DFT results

With HSE06, we obtain for niobium(V) oxybromide (P-421m, No. 113) a calculated minimum vertical gap between the valence and conduction bands of 3.00 eV.
Calculations on TiAuAl (P-6m2) with r²SCAN yield a ΔH_f of -0.50 eV per atom.
With r²SCAN, we obtain for NaV2ReO9 (P4/n, No. 85) a total (electronic + ionic) dielectric constant of 17.9.
Calculations on Nb3Se2 (I4/mmm, No. 139) with optB86b-vdW yield a mass density of 7.45 g/cc and a DOS(E_F) of 0.41 per eV per atom.
Calculations on Zr5Ge3B (C2/m, No. 12) with r²SCAN yield a mean atomic volume of 18.6 Å³ per atom.
With HSE06, we obtain for NaAsS2 (P21, No. 4) a calculated energy gap of 2.22 eV. In experiments on NaAsS2 (P21/c), the band gap is 2.23 eV.
With r²SCAN, we obtain for NaAu2Sb (Fm-3m, No. 225) a magnetic moment of 0.00 μB per atom.
With r²SCAN, we obtain for HfZnAl2 (P4/mmm, No. 123) a magnetic moment of 0.00 μB per atom.
Calculations on K2AgAuH6 (I4/mmm) with HSE06 yield a mean atomic volume of 15.1 Å³ per atom.
With r2SCAN, harmonic, we obtain for HfPtSn (F-43m) a frequency of the lowest-lying optic mode at the Brillouin-zone centre (r²SCAN, imaginary taken as negative) of 153 1/cm, a r2SCAN wavenumber of the highest optical mode at Γ excluding the non-analytical term of 171 1/cm, a min. cell-doubling phonon freq. (r2SCAN, imaginary as negative) of 78 1/cm, a phonon ω_min (r2SCAN, negative if imaginary, else 0) of 0 1/cm, an ω_max (r2SCAN) of 194 1/cm and a first moment of the normalized r2SCAN phonon density of states of 136 1/cm.
Calculations on LiMoO3F (C2/m, No. 12) with HSE06 yield a magnetic moment of 0.00 μB per atom.
With r2SCAN+rVV10, we obtain for barium trisulfide (P-421m, No. 113) a magnetic moment of 0.00 μB per atom.